Simulation summary

We ran DFT-PBEsol on the orthorhombic LiTaO<sub>3</sub> (010) surface in Cmcm, #63 (7.5 Å thick film) and found that its work function is 5.36 eV.

We ran DFT-PBEsol on monoclinic HfTiO<sub>4</sub> in C2/m, #12 and found that its calculated band gap is 2.76 eV. Experiment gives HfTiO4 (orthorhombic, Pbcn) an optical gap of 3.42 eV (film, as deposited, indirect allowed transition, XPS Hf:Ti 0.48:0.52, optical absorption).

We ran DFT-PBE on a neutral Cu vacancy (VCu) (site 1 of 2) in orthorhombic Cu<sub>2</sub>O in Cmme, #67 ((110) biaxial strain ε = +2.4%, 24-atom cell, O-rich limit) and found that its formation energy is -0.11 eV.

When ZnCd3P8 in C222 is calculated with PBE+D3, the formation energy is -0.15 eV per atom.

When Zn incorporated on the Ga sublattice (ZnGa) (site 2 of 4) in trigonal Ga<sub>4</sub>Se<sub>3</sub>S in P3m1, #156 (site fraction 1/16) is calculated with DFT (LDA) (remark: doubtful), the net spin moment of the cell is 0.000 μB and the largest spin moment on one atom is 0.000 μB.

We ran DFT-r2SCAN on As incorporated on the S sublattice (AsS) in rhombohedral KYS<sub>2</sub> in R-3m, #166 (with 7.14% arsenic) and found that its lattice constant a is 4.075 Å, its lattice constant c is 21.89 Å, its mean distance from the doped site to its 3 nearest neighbours is 2.880 Å and its change in volume per atom is 1.365 %.

We ran HSE06@PBE on a (11-20) film of KYF<sub>4</sub> (about 8 Å thick, orientation given in the ordered crystal's axes, with cesium in place of the outermost potassium) and found that its electron affinity is 0.79 eV.

We ran DFT-r2SCAN on D023 ZrAl<sub>3</sub> and found that its density of states within about 0.2 eV of the Fermi level is 0.249 states/eV per atom.

We ran DFT-PBE on the vacancy-ordered double perovskite Rb<sub>2</sub>TiCl<sub>6</sub> (111) surface (5.9 Å thick film) and found that its ionization potential is 6.78 eV.

We ran PBE+D3(BJ) on the trigonal CdHgZnTe<sub>3</sub> (11-20) surface in P3m1, #156 (6.7 Å thick film) and found that its ionization potential is 5.05 eV.

We ran PET-MAD-S 1.6 (machine-learned potential) on orthorhombic Na<sub>4</sub>Ag<sub>2</sub>SbAs in Amm2, #38 and found that its shear modulus (Hill average) is 15.94 GPa, its Young's modulus (Hill average) is 39.87 GPa, its highest zone-centre vibration of the computed cell is 223.2 cm⁻¹, its energy of mixing from Na2AgSb and Na2AgAs in the Cmcm structure is 4.075 meV/atom, its Poisson's ratio (Hill average) is 0.251 and its longitudinal speed of sound in a polycrystal is 3.345 km/s.

When tetragonal Pb<sub>4</sub>SnSe<sub>5</sub> in I4/mmm, #139 is calculated with MACE-MPA-0 (machine-learned potential), the volume is 29.7 Å³ per atom.

When a neutral Cs vacancy (VCs) (site 1 of 3) in trigonal Cs<sub>5</sub>RbCl<sub>6</sub> in P-3m1, #164 (36-atom supercell, referenced to the pure elements) is calculated with PBE+D3 (remark: doubtful: it includes the strain energy of another functional's geometry), the formation energy is 6.22 eV.

We ran DFT-PBE on the rhombohedral ZrNbSi<sub>2</sub> (11-20) surface in R-3m, #166 (7.4 Å thick film) and found that its surface energy is 1.83 J/m².

We ran DFT-PBE on hexagonal YGa<sub>2</sub> in P6/mmm, #191 and found that its volume is 21.1 Å³ per atom. When it is measured, the volume is 21.05 Å³/atom (diffraction).

When orthorhombic NbV<sub>2</sub>SnO<sub>8</sub> in Immm, #71 is calculated with PET-OMat-S (machine-learned potential), the elastic Debye temperature is 602.5 K.

When the tetragonal SrCu<sub>2</sub>Sb<sub>2</sub> (100) surface in P4/nmm, #129 (9.0 Å thick film) is calculated with PET-OMat-S (machine-learned potential), the surface energy is 0.52 J/m².

We ran DFT-PBE on the orthorhombic TaVN<sub>2</sub> (100) surface in Imm2, #44 (8.6 Å thick film) and found that its surface energy is 3.06 J/m².

When P incorporated on the Sb sublattice (PSb) in cubic Al<sub>3</sub>InSb<sub>4</sub> in P-43m, #215 (site fraction 1/16) is calculated with DFT-HSE06, the calculated widest gap near the Fermi level is 1.576 eV and the calculated gap between filled and empty levels is 1.576 eV.

We ran DFT-PBEsol on monoclinic NbPS in C2/m, #12 and found that its lattice constant a is 5.792 Å, its lattice constant b is 11.89 Å, its lattice constant c is 3.398 Å, its density is 5.465 g/cm³, its mean distance to the nearest neighbour is 2.453 Å and its mean distance from S to its 4 nearest neighbours is 2.572 Å. Measurements on NbPS (Immm) find a density of 5.29 g/cm³ (powder).

We ran vdW-DF-cx on HfZrTiGeO8 in P222 (remark: doubtful: it includes the strain energy of another functional's geometry) and found that its energy of mixing from HfZrTi2O8 and HfZrGe2O8 in the P422 structure is -17.25 meV/atom.

We ran DFT-PBEsol on the (11-20) surface of PbSiGe2 in R3m (8.3 Å film) and found that its surface energy is 0.71 J/m².

We ran DFT-PBEsol on the (001) surface of rock-salt NaBr in Fm-3m (5.9 Å film) and found that its surface energy is 0.14 J/m². In the lab, it shows a surface energy of 0.178 J/m² ((001) face, extrapolated to 0 K, cleavage or contact angle).

When Pb substituting for Sr (site 3 of 3) in Sr5CdO6 in Pmmm (1 in 10) is calculated with DFT-PBEsol, the lattice constant a is 3.584 Å, the lattice constant b is 5.088 Å, the lattice constant c is 10.69 Å, the mean distance from the doped site to its 6 nearest neighbours is 2.594 Å and the change in volume per atom is 0.244 %.

We ran DFT-PBEsol on the (100) surface of Bi2OSe2 in P4/nmm (4.0 Å film) and found that its electron affinity is 4.47 eV.

We ran MACE-MPA-0 (machine-learned potential) on the α-LaC<sub>2</sub> (100) surface (9.7 Å thick film) and found that its surface energy is 1.14 J/m².

We ran DFT (LDA) on luzonite-type InGa3P4 in P-43m and found that its bulk modulus is 84 GPa.

We ran DFT (LDA) on the (001) surface of Hf2Au in I4/mmm (11.7 Å film) and found that its density of states within about 0.2 eV of the Fermi level is 1.464 states/eV per atom.

When a (100) film of HgZnF<sub>4</sub> (~10 Å thick ({110} of the parent tetragonal lattice)) is calculated with DFT (LDA), the ionization potential is 7.94 eV.

We ran PET-OMat-S (machine-learned potential) on the orthorhombic Mg<sub>3</sub>RuC<sub>4</sub> (100) surface in Immm, #71 (6.8 Å thick film) and found that its surface energy is 1.09 J/m².

We ran DFT (LDA) on the (110) surface of rock-salt YBi in Fm-3m (13.2 Å film) (remark: doubtful: it includes the strain energy of another functional's geometry) and found that its surface energy is 1.14 J/m².

When a sheet of rhombohedral WS<sub>2</sub> (3-layer slab) is calculated with PBE+D3(BJ) (remark: doubtful), the electron affinity is 3.85 eV.